First-principles data

Calculations on orthorhombic SrCr2O4 (Pnma, #62) with r2SCAN+U yield a volume of 11.0 Å³/atom. Experiment gives SrCr2O4 (Pmmn) a volume of 12.51 Å³/atom (diffraction).

With r2SCAN+U+rVV10, we obtain for triclinic AgMnSbO4F2 (P-1, #2) a net moment of 0.00 μB/atom.

With DFT-r2SCAN, we obtain for the rhombohedral Al4TiO8(10-11) surface (R-3m, #166) (remark: may be polar) a surface energy of 2.04 J/m2.

Calculations on monoclinic SrCuC (C2/m, #12) with DFT-r2SCAN yield a density of 4.40 g/cm³, an energy above competing phases of 94 meV/atom, a cohesive energy of 4.46 eV/atom and a states at Fermi level of 0.41 per eV per atom.

Calculations on cubic BaZnTi2N4 (P213, #198) with r2SCAN+rVV10 yield a net moment of 0.00 μB/atom.

Calculations on triclinic Cu5O4 (P-1, #2) with DFT-HSE06 yield an energy of formation of -0.57 eV/atom.

With DFT-r2SCAN, we obtain for tetragonal Li2LaFe4As4 (I4/mmm, #139) a volume of 17.2 Å³/atom.

Calculations on triclinic MgCoO3 (P-1, #2) with r2SCAN+U yield a volume of 9.4 Å³/atom.

Calculations on orthorhombic VCo3Pd2 (Pmmm, #47) with DFT-r2SCAN yield a largest atomic moment of 2.08 μB, a magnetisation of 0.65 T and a size of the spin polarisation at Fermi level of 57 %.

Calculations on orthorhombic TaVGe2 (Immm, #71) with DFT-r2SCAN yield an energy of formation of -0.25 eV/atom.

Calculations on the triclinic Fe13Si2(012) surface (P-1, #2) with DFT-r2SCAN yield a surface energy of 2.45 J/m2.

Calculations on triclinic Cu4ZrO4 (P1, #1) with DFT-r2SCAN yield a net moment of 0.00 μB/atom.

Calculations on monoclinic BeBH4 (C2/m, #12) with DFT-r2SCAN yield a density of 0.68 g/cm³, an energy above competing phases of 78 meV/atom and a cohesive energy of 3.27 eV/atom.

Calculations on YMo5 (P4/mmm) with DFT-r2SCAN yield a density of 9.04 g/cm³, an energy above competing phases of 198 meV/atom, a cohesive energy of 5.18 eV/atom and a states at Fermi level of 0.72 per eV per atom.

Calculations on tetragonal MnAuSi2 (P4/mmm, #123) with DFT-r2SCAN yield a volume of 13.3 Å³/atom.

Calculations on monoclinic RhVS4 (P21/m, #11) with r2SCAN+rVV10 yield a volume of 16.8 Å³/atom.

Calculations on tetragonal CrRu4Ga2Al (P4/mmm, #123) with DFT-r2SCAN yield an energy of formation of -0.37 eV/atom.

Calculations on orthorhombic YBi2SbTe6 (F222, #22) with r2SCAN+rVV10 yield a density of 6.48 g/cm³ and a cohesive energy of 3.27 eV/atom.

With DFT-r2SCAN, we obtain for monoclinic Mg2V3S5 (C2/c, #15) a density of 3.63 g/cm³, an energy above competing phases of 38 meV/atom and a cohesive energy of 4.64 eV/atom.

Calculations on CrNb5O6 (P4/mmm) with DFT-r2SCAN yield a bulk modulus of 248 GPa.

With derived from the RPA on the spins' coupling (on r2SCAN+U's orbitals), we obtain for orthorhombic vanadium phosphorus trisulfide (Pnnm, #58) a lead of the best antiparallel order over parallel spins by the RPA of 99 meV per magnetic atom.

Calculations on Sr5GeAs2 (Pnma) with DFT-r2SCAN yield a volume of 34.4 Å³/atom.

With DFT-HSE06, we obtain for MgCN2 (Pnma) a calculated least direct gap of 5.73 eV.

Calculations on hexagonal CaIrO3F (P63/mmc, #194) with DFT-r2SCAN yield a volume of 15.4 Å³/atom.

With DFT-r2SCAN, we obtain for ScBP2 (I-42d) an energy of formation of -0.64 eV/atom.

With r2SCAN+rVV10, we obtain for triclinic SnS3 (P1, #1) a volume of 24.5 Å³/atom.

With r2SCAN0, we obtain for LiRaCl3 (Pnma) a volume of 25.0 Å³/atom.

With AFQMC on cohesion (against r2SCAN), we obtain for cubic aluminum nitride (Fm-3m, #225) a correction by AFQMC to the cohesive energy of 0.01 eV per atom.

Calculations on monoclinic Bi2GaSnTe6 (C2/m, #12) with r2SCAN+rVV10 yield a calculated band gap of 0.00 eV.

Calculations on hexagonal LaBeGa (P-6m2, #187) with DFT-r2SCAN yield a net moment of 0.13 μB/atom.

Calculations on hexagonal Ba2LaTi3H3O6 (P63/mmc, #194) (double counting: following, kelvin: 600) with r2SCAN+DMFT at 600 K, paramagnetic yield a paramagnet's gap by DMFT of 0.0 eV, a mass enhancement by DMFT of 1.40 and a paramagnet's largest lasting local moment along one axis by DMFT of 0.38 μB.

Calculations on Sc2MnCo3 (P63/mmc) with r2SCAN+rVV10 yield a shear modulus of 43 GPa and a Young's modulus of 115 GPa.